Calculated properties

CdMnSSe (space group R3m), +2% biaxial strain in the (0001) plane; SevenNet-0 (machine-learned potential); average volume per atom: 21.2 Å^3/atom
Pb₅CdTe₆ (lead cadmium telluride) (space group C2/m); PBEsol; minimum first-shell distance around Cd: 3.052 Å; longest Cd–X distance (X = first-shell neighbor): 3.078 Å
SnSi₄C₅ (space group I4̄m2); PBE (remark: without LO-TO splitting); highest-frequency Γ mode without LO–TO splitting: 862 1/cm
LuNbS₄ (lutetium niobium sulfide) (space group I4̄m2); PBE; average volume per atom: 24.3 Å^3/atom
W₂GeSi₃ (space group Amm2), -2.25% equibiaxial strain in (001), other strain components zero; LDA (remark: doubtful); near-Fermi-level density of states (DOS, window half-width ≈ 0.2 eV): 0.123 states/eV per atom
Cr₂Rh₃Sb (chromium rhodium antimonide) (space group P3̄m1); PBE; maximum spin magnetic moment on a single atom: 3.170 μ_B
Sr₂HfNbO₆ (strontium hafnium niobium oxide) (space group P4/mmm); PBEsol; near-Fermi-level density of states (DOS, window half-width ≈ 0.2 eV): 0.225 states/eV per atom; Hill-averaged shear modulus GH: 93.41 GPa; Hill Young's modulus EH: 239.3 GPa; c11: 384.2 GPa; c12: 80.69 GPa; c13: 86.07 GPa
Ir; r2SCAN+rVV10; near-Fermi-level density of states (DOS, window half-width ≈ 0.2 eV): 0.873 states/eV per atom; mean magnitude of the group velocity on the Fermi surface: 8.217 10⁵ m/s; Hill-averaged shear modulus GH: 250.1 GPa; Hill Young's modulus EH: 618.1 GPa; c11: 656.7 GPa; c12: 256.1 GPa; vs lab value: shear modulus 214 GPa, Young's modulus 520 GPa (polycrystal, annealed), C11 590 GPa (fcc), C12 242 GPa (single crystal, 300 K)
Ba2RuTaO6 (space group Fm-3m); PBEsol; formation enthalpy: -2.57 eV/atom
BaPbTi2O6 (space group Fm-3m); AM05; calculated bandgap energy: 1.84 eV
WS₂ (tungsten sulfide) (space group P6₃/mmc), -1% [112̄0] uniaxial strain; GFN1-xTB (tight binding); average volume per atom: 17.0 Å^3/atom; vs lab value: unstrained WS2 (P63/mmc): volume 17.68 Å³/atom (diffraction)
Cu2InAlO4 (space group C2/m); HSE06; calculated bandgap energy: 2.40 eV